Calculated properties

Compound & Space group & Case & Theory & Remark & Volume [A^3/atom] & observed \\
\hline
Cs₂NaAsCl₆ & #225 & - & PET-MAD-S 1.6 (machine-learned potential) & - & 29 & - \\
LuCuO2 & P63/mmc & -1.5% biaxial strain in the (10-10) plane & PBEsol & - & 14 & - \\
hexagonal Ti$_2$TaCu$_6$ & P6/mmm, No. 191 & - & EAM (force field) & - & 14 & - \\
scheelite-type bismuth orthoarsenate & - & - & LDA & - & 12 & volume = 12.58 Å³/atom (diffraction) \\
rhombohedral In$_4$GaAs$_3$Sb$_2$ & R3m, No. 160 & +1.5% biaxial strain in the (11-20) plane & r2SCAN & - & 31 & - \\
ZrNbSe4 & I-4m2 & -0.5% uniaxial strain along [001] & LDA & - & 22 & - \\
trigonal PdInSb & P3m1, No. 156 & - & OFR2 & - & 22 & - \\
hexagonal CsRbS & P6$_3$/mmc, No. 194 & - & PBEsol & - & 34 & - \\
Mg2ZrTiO6 & C2/m & - & SevenNet-0 (machine-learned potential) & - & 11 & - \\
orthorhombic molybdenum digermanide (MoGe$_2$) & Fddd, No. 70 & - & MS2 & doubtful: it relaxed to a cell whose proportions differ from the given one's by over 8% & 15 & MoGe2 (Pnma): volume = 15.65 Å³/atom (diffraction) \\
orthorhombic Pb$_2$SnS$_3$ & Immm, No. 71 & - & PBEsol & - & 25 & - \\
orthorhombic TaVGa & Imma, No. 74 & - & MACE-MPA-0 (machine-learned potential) & - & 15 & - \\